Simulation summary

## SrAl2S4 (I422)
evGW@r²SCAN results
theoretical band gap: 6.0 eV

## Ca3N6W2 (I4/mmm)
MS0 results
theoretical band gap: 0.0 eV

## PtS2Se2Sn (P3m1)
HISS results
theoretical band gap: 1.4 eV

## NaAg2ScCl6 (R-3), +2% uniaxial strain along [1-100], other dimensions held
DFT-r2SCAN results
theoretical band gap: 3.3 eV

## Ga2SbAs (R3m), 4 + 4 superlattice
DFT-PBEsol results
theoretical band gap: 0.0 eV
measured: GaAs0.5Sb0.5 (alloy, F-43m): band gap 0.81 eV

## InGaNSb (Pmn21)
HISS results
theoretical band gap: 0.0 eV

## Mg3SSeTe (Cm)
DFT-PBEsol results
theoretical band gap: 1.9 eV

## Ag2InLa (Fm-3m)
LDA (VWN) results
theoretical band gap: 0.0 eV

## Pt2S2Se4Ti (P3m1), at 4 GPa
HISS results
theoretical band gap: 0.0 eV

## MgHfPtZn (F-43m)
DFT-PBEsol results
theoretical band gap: 0.0 eV

## AuLa2Pt (P4/mmm)
DFT-PBEsol results
theoretical band gap: 0.0 eV

## Fe2Ge2La (I4/mmm), uniaxial strain ∥ [100]: +1.6%
DFT-r2SCAN results
theoretical band gap: 0.0 eV
measured: unstrained Fe2Ge2La (I4/mmm): band gap 0 eV (a metal, no gap)